Simulation summary

r2SCAN+rVV10 predicts that orthorhombic O4SiSn [Cmmm, #65] ((010) plane strained biaxially by +1.5%, remaining dimensions unchanged) has an electron effective mass m* of 0.27 m0.
PBE+U predicts that orthorhombic CrLiO4Pd2 [Pmmn, #59] has a maximum spin magnetic moment on a single atom of 3.040 Bohr magnetons.
r2SCAN meta-GGA predicts that an atomically thin sheet of Se6SnTiZr (under an in-plane biaxial strain of +2.4%) has a ⟨d_NN⟩ of 2.625 Å, a vertical height h between the lowest and highest atoms of 3.199 Å, a shortest Se–neighbor distance in the first coordination shell of 2.504 Å and a longest Se–neighbour distance in the first coordination sphere of 2.845 Å.
AM05 predicts that monoclinic Fe3MnNi4 [P2/m, #10] has a magnetic moment of 1.4 μB/atom.
PET-MAD-S 1.6 (machine-learned potential) gives CsCu3S2 [P-3m1] (-4.5% uniaxial strain along [1-100]) a strain-induced change in total energy of 1.771 meV/atom and a uniaxial normal stress (compression negative) of -0.319 GPa.
r2SCAN meta-GGA predicts that Lu2Ge2O5 [P-3m1] (at 1.5 GPa) has an electron effective mass m* of 0.39 m0.
PBE+D3(BJ) predicts that monoclinic HfS8Sn2Zr [Pm, #6] (+1% isotropic strain within the (001) plane) has an electron effective mass m* of 0.78 m0.
GGA-PBEsol gives MgSnAs2 [R3m] (-4.5% uniaxial strain along [0001]) a unit cell dimension a of 4.330 Å, a cell parameter along the c axis of 19.83 Å, a theoretical density of 4.532 g/cc, a ⟨d_NN⟩ of 2.558 Å, a shortest Sn–neighbor distance in the first coordination shell of 2.535 Å and a longest Sn–neighbour distance in the first coordination sphere of 2.719 Å.
r2SCAN meta-GGA gives orthorhombic Fe5Ni3 [Cmmm, #65] (+2.4% isotropic strain within the (100) plane) a calculated band-gap energy of 0.0 eV.
r2SCAN meta-GGA gives orthorhombic B2CoFe [Pmc2_1, #26] a magnetic moment of 0.3 μB/atom.
GGA-PBEsol gives rhombohedral Al2Cd4CuIr [R3m, #160] a mean atomic volume of 19 Å³/atom.
HSE06 hybrid DFT predicts that an atomically thin sheet of Bi2GeTe4 has an electron affinity (EA) of 4.2 eV.
GGA-PBE predicts that wurtzite mercuric selenide (with the lattice vectors of CdSe) has a bulk elastic modulus of 50 GPa. Experimentally, unstrained HgSe (F-43m) has a bulk modulus of 50 GPa.
r2SCAN meta-GGA predicts that a sheet of CoCl2 (+1.5% uniaxial strain along a shortest lattice vector, other dimensions held) (remark: without LO-TO splitting) has a top zone-centre optical mode of 261 cm^-1.
MACE-MPA-0 (machine-learned potential) predicts that Ca2ZrSnO6 [P4/mmm] has a formation energy of -2.7 eV/atom.
r2SCAN+D3(BJ) predicts that rhombohedral Al2AsP [R3m, #160] has a calculated band-gap energy of 1.7 eV.